Calculated properties

r²SCAN run on NaPtSi₃ in I4mm finished: enthalpy of formation = -0.32 eV atom⁻¹
r2SCAN, from the elastic constants run on double perovskite Ba₂ScTaO₆ in Fm3̄m finished: longitudinal sound velocity vl (polycrystalline average) = 6.51 km/s, transverse elastic wave velocity vt of the polycrystalline material = 3.81 km/s, ΘD (elastic) = 522 K
HSE run on K₂LiCoCl₆ in C2/m finished: calculated minimum direct band gap = 3.55 eV
r2SCAN+U+rVV10 run on Rb₂CrCl₄ in P2₁/c finished: average volume per atom = 29.6 A^3/atom; vs observed: Rb2CrCl4 (I4/mmm): volume = 29.78 Å³/atom (diffraction)
r²SCAN run on LiV₂Se₄ in C2/m finished: magnetic moment = 0.43 μ_B/atom
r2SCAN+U run on CaLaCoO₄ in Cmmm finished: density ρ = 5.91 g/cm^3
r2SCAN+rVV10 run on Li2PtSe2 in C2/m finished: enthalpy of formation = -0.95 eV atom⁻¹
r2SCAN+rVV10 run on RaMn₂Bi₂ in I4/mmm finished: maximum magnetic moment on an individual atom = 4.27 Bohr magnetons, Js = 0.00 T, lowest energy among non-FM spin configurations, referenced to FM = -263 meV per magnetic atom
r²SCAN run on NaYBe₄N₄ in I4/mcm finished: enthalpy of formation = -1.20 eV atom⁻¹
r²SCAN run on Sc3Al2N4 in P3m1 finished: shear modulus = 128 GPa, E-modulus = 307 GPa
GGA-PBE run on TaBi in P4/nmm finished: average volume per atom = 26.0 A^3/atom
r²SCAN run on LiTaF₆ in P4₂/m finished: density ρ = 3.95 g/cm^3, E_compound − E_competing phases = 53 meV per atom, cohesion energy = 5.29 eV atom⁻¹
GGA-PBE run on CsBF₄ in P4/nmm finished: average volume per atom = 18.4 A^3/atom; vs observed: CsBF4 (Pnma): volume = 18.12 Å³/atom (diffraction)
r²SCAN run on LiCoSe in Pmma finished: average volume per atom = 15.6 A^3/atom
r2SCAN+rVV10 run on Tl₂TiF₆ in Fm3̄m finished: average volume per atom = 16.8 A^3/atom
r²SCAN run on Zn₂AlF₇ in I4/mmm finished: enthalpy of formation = -2.97 eV atom⁻¹